RbO₃I in R3m, rhombohedral
functional: DFT (PBE)
density ρ: 4.356 g/cm3
⟨dNN⟩: 2.092 Å
lattice parameter a: 6.473 Å
lattice constant c: 8.207 Å
mean bond length between the I site and its 3 nearest neighbours: 1.837 Å
experimental value: density 4.56 g/cm³, a = 6.413 Å

Bi₂Cd₂O₇ in Fd3̄m, cubic
functional: DFT (PBEsol)
density ρ: 8.178 g/cm3
⟨dNN⟩: 2.155 Å
lattice parameter a: 10.70 Å
mean bond length between the Bi site and its 6 nearest neighbours: 2.094 Å

strontium zirconate in Amm2, orthorhombic
functional: DFT (PBE)
density ρ: 5.152 g/cm3
⟨dNN⟩: 2.175 Å
lattice parameter a: 4.167 Å
lattice constant b: 5.893 Å
lattice constant c: 5.954 Å
smallest separation between any zirconium atom and another atom: 2.047 Å
experimental value: SrZrO3 (Pnma): density 5.48 g/cm³

Cd₃SnSe₂Te₂ in P4mm, tetragonal
functional: rev-vdW-DF2
density ρ: 6.821 g/cm3
⟨dNN⟩: 2.882 Å
lattice parameter a: 4.216 Å
mean bond length between the Cd site and its 3 nearest neighbours: 2.945 Å